Simulation summary

* orthorhombic GeMgN2 (#33): TPSS calculated E_gap 2.60 eV; vs measured: GeMgN2 (Pna21): band gap = 4.28 eV (film, optical transmittance)
* Co3Ge2SiTi3 (#174), +1.5% isotropic strain within the (10-10) plane: PBEsol calculated E_gap 0.00 eV
* CaY2CrO6 (R-3), -1% biaxial strain in the (0001) plane: PBEsol calculated E_gap 0.00 eV
* Al3As3InSb (#46): HSE06+D3(BJ) calculated E_gap 1.38 eV
* C3Ge3Si5Zr (#6), under 16 GPa: SCAN calculated E_gap 0.00 eV
* AlN6Sc3Y2 (#156): B3LYP calculated E_gap 2.96 eV
* Ba2CaWO6 (Fm-3m), +1.6% biaxial strain in the (001) plane: HSE06@PBE calculated E_gap 4.51 eV; vs measured: unstrained Ba2CaWO6 (I4/m): band gap = 3.6 eV (powder, diffuse reflectance)
* CrVTe4 (P2/m), +3.6% shear strain between [010] and [001]: rev-vdW-DF2 calculated E_gap 0.00 eV
* AgGaSeTe (Cc), +2.4% biaxial strain in the (001) plane: GW (G0W0 from PBE) calculated E_gap 0.84 eV
* GeHf3O8 (#10): HSE06 calculated E_gap 4.09 eV
* bismuthinite (Bi2S3) (Pnma): HSE03 calculated E_gap 1.83 eV; vs measured: band gap = 1.25 eV (orthorhombic)
* Pb2SSe (#166): LDA calculated E_gap 0.26 eV; vs measured: PbS0.5Se0.5 (alloy, Fm-3m): band gap = 0.33 eV (300 K)
* chalcopyrite As2SnZn: mBJ calculated E_gap 0.74 eV; vs measured: band gap = 0.7 eV (polycrystal, thermal gap from Arrhenius slope of high-temperature conductivity)
* cubic O3SrTi (#221), +2% [110] uniaxial strain, lateral dimensions fixed: GW (G0W0 from PBE) calculated E_gap 3.23 eV; vs measured: unstrained O3SrTi (Pm-3m): band gap = 3.2 eV (powder, photoelectrochemical photocurrent spectrum)
* MgCdZn2Se4 (Pm), +1.6% biaxial strain in the (001) plane: HSE06@PBE calculated E_gap 1.89 eV
* O8Ti3Zr (#10), -3% isotropic strain within the (100) plane: PBE calculated E_gap 2.09 eV
* rocksalt ClNa, under 4 GPa: rSCAN calculated E_gap 6.40 eV; vs measured: ClNa (ClNa structure, Fm-3m) at ambient pressure: band gap = 8.5 eV (approximate value)
* MgSe2Zn (#186), under 2 GPa: HSE06@PBE calculated E_gap 2.93 eV
* S2Se (#5), C2 ordering, 67% unlike pairs: PBE+D3(BJ) calculated E_gap 1.40 eV
* HfO6Sr2Zr (#51): PBE0@PBE calculated E_gap 6.31 eV
* CdTe5Zn4 (#119), +1% [001] uniaxial strain, lateral dimensions fixed: LDA calculated E_gap 1.03 eV
* Ag5CuSn6 (#164), -1% isotropic strain within the (0001) plane: vdW-DF-cx calculated E_gap 0.00 eV
* C4SiSn3 (#215), +1.6% isotropic strain within the (001) plane: HSE06@PBE calculated E_gap 2.15 eV
* Ga5InP6 (#156): r²SCAN calculated E_gap 1.27 eV